Computed values

Within PET-OMat-S (machine-learned potential), an isolated sheet of SnSSe is found to have an average in-plane Young's modulus of the sheet of 55.94 N/m.

NbWV2O8 [P2/m] was studied in GGA-PBE, where its shortest bond length from O to its first coordination sphere equals 1.932 Å and its longest O bond length in the first coordination shell equals 2.031 Å.

Within GGA-PBE, Pd2CuAg [C2/m] is found to have a mean distance between the copper site and the 12 closest atoms of 2.761 Å.

Within RPBE, ordered Mg0.5Zn0.5O [P3m1] is found to have an average volume per atom of 12.8 Å^3/atom.

ordered MgSn0.5Ge0.5O3 [R3] was studied in GGA-PBE (remark: doubtful), where its mh* (harmonic average over directions) equals 1.958 m0.

Within rev-vdW-DF2, Ge2Ga2Te5 [P-3m1] (biaxially strained by +1.5% in the (0001) plane) is found to have an average in-plane stress (tensile positive) of 1.016 GPa.

1T-TiTe2 [P-3m1] was studied in DFT-LDA, where its ρλ figure of merit for c-axis transport equals 40.05 10⁻¹⁶ Ω m².

Within PW91, LuFe2O4 [C2/m] (+2% biaxial strain in the (001) plane, other dimensions held) (remark: doubtful: the gap is so narrow that the bands may be crossed or inverted) is found to have a computed E_gap of 0.03 eV. As measured, LuFe2O4 (R-3m) has an optical gap of 0.5 eV (roughly, the onset of charge transfer from Fe²⁺ to Fe³⁺, at an unstated temperature, from optical transmittance, on a single crystal).

WGeSi [Cmcm] was studied in r²SCAN (remark: doubtful), where its density of states N(E) averaged over approximately EF ± 0.2 eV equals 0.108 states/eV per atom.

Within GGA-PBE, NbTiGa6 [C2/m] is found to have a density of states N(E) averaged over approximately EF ± 0.2 eV of 0.282 states/eV per atom.

Within GGA-PBE, cubic SrTiO3 [Pm-3m] (biaxially strained by +0.5% in the (001) plane) is found to have a strain energy per atom of 0.565 meV/atom and an average in-plane stress (tensile positive) of 1.700 GPa.

NdS [Fm-3m] was studied in GGA-PBE, where its ρ equals 6.053 g/cm^3, its mean nearest-neighbour distance equals 2.892 Å, its lattice parameter a equals 5.783 Å and its mean distance between the sulfur site and the 6 closest atoms equals 2.892 Å. As measured, it has a density of 6.36 g/cm³ (cubic) and a = 5.681 Å (NaCl type).

Within GGA-PBE, NaLuTi2O6 [Amm2] (5 GPa) is found to have a longest Na bond length in the first coordination shell of 2.706 Å and a volume strain εV of -3.885 %.

TiSi [Cmmm] (biaxially strained by +3% in the (001) plane) was studied in r²SCAN, where its average volume per atom equals 14.9 Å^3/atom.

GaAs [P63/mmc] (on the lattice of AlAs) was studied in PBE+D3(BJ) (remark: without LO-TO splitting), where its highest optical phonon frequency at Γ equals 218 cm⁻¹. In experiments on unstrained GaAs (F-43m), the highest zone-centre phonon is 269 cm⁻¹ (far-infrared ellipsometry).

Be2ZnF6 [C222] was studied in HSE06@PBE, where its computed min. direct gap equals 8.437 eV.

ordered AlTa0.5Nb0.5N2O [P1] (+2% biaxial strain in (001), no Poisson relaxation) was studied in GGA-PBE, where its strain energy per atom equals 9.701 meV/atom and its average in-plane stress (tensile positive) equals 4.861 GPa.

Al2Hf2O7 [C2/m] was studied in MACE-MPA-0 (machine-learned potential) (remark: without LO-TO splitting), where its highest optical phonon frequency at Γ equals 881 cm⁻¹.

Within GGA-PBEsol, cubic LaAlO3 [Pm-3m] (+3% biaxial strain in the (110) plane, other dimensions held) is found to have a computed E_gap of 3.13 eV. Experimentally, unstrained LaAlO3 (amorphous) has a band gap of 5.6 eV.

InAl3N4 [P3m1] (+2% biaxial strain in the (0001) plane) was studied in GGA-PBEsol, where its lattice strain Δd/d0 of the (0001) planes equals -1.225 %.

Within GFN1-xTB (tight binding), Si2GeN4 [P21/m] (+1% uniaxial strain along [010]) is found to have an average volume per atom of 11.9 Å^3/atom.

ZnCdCuO3 [P4mm] was studied in r2SCAN+rVV10, where its density of states N(E) averaged over approximately EF ± 0.4 eV equals 0.275 states/eV per atom, its near-EF spin polarization equals -5.85 % and its highest spin moment of any atom equals 0.272 μB.

Within DFT-LDA, Pb2ScNbO6 [Pmm2] (remark: doubtful: it includes the strain energy of another functional's geometry) is found to have a formation enthalpy of -2.61 eV/atom.

Within GGA-PBE, NiCu2 [Fm-3m] is found to have a polycrystalline longitudinal sound velocity of 4.155 km/s, a speed of sound (shear waves, polycrystal) of 1.080 km/s and a Debye temperature from elastic constants of 152.8 K.